crystal	space group	system	functional	calculated bandgap [eV]	observed
Sr2NiO4 (strontium nickel oxide)	I4/mmm	spins alternating (101) planes	HSE06 hybrid DFT	0.00	-
β-MnO2	P42/mnm	+1.5% biaxial strain in the (001) plane	HISS	2.36	unstrained MnO2 (pyrolusite, P42/mnm): band gap = 0.25 eV
Cs2Au2SeS5	C2	-	HSE06 hybrid DFT	2.90	-
NbAs (niobium arsenide)	I41md	-0.75% uniaxial strain along [110]	HSE06 hybrid DFT	0.00	unstrained NbAs (I41md): band gap = 0 eV (a metal, no gap)
Ag5F4I	I4/m	-	DFT (PBEsol)	0.00	-
La2Cu2AlGa5	Amm2	+1.2% uniaxial strain along [001]	HISS+SOC	0.00	-
Ge3Si3N8	C2	-	revPBE0	5.46	-
C10H8ClN3	P-1	-	DSH	5.03	-
Sc5SiS4	I4/m	-	HSE06 hybrid DFT	0.00	-
intermetallic SrAg2Pb2	P4/nmm	on the lattice of SrAg2Sn2	OFR2	0.00	-
intermetallic Ti3Cu	Pm-3m	-	r2SCAN meta-GGA	0.00	-
CaCu2O2 (calcium copper oxide)	I41/amd	-	mBJ	1.97	-
Mo2O2ICl7	P1	+0.75% biaxial strain in the (100) plane	HSE06 hybrid DFT	1.28	-
SrB2S4	R-3	-	rSCAN	3.36	-
intermetallic RhCo6Pt	P4/mmm	-3% biaxial strain in the (100) plane	PBEsol+DMFT	0.00	-
RuB	P-6m2	-	mTASK	0.00	-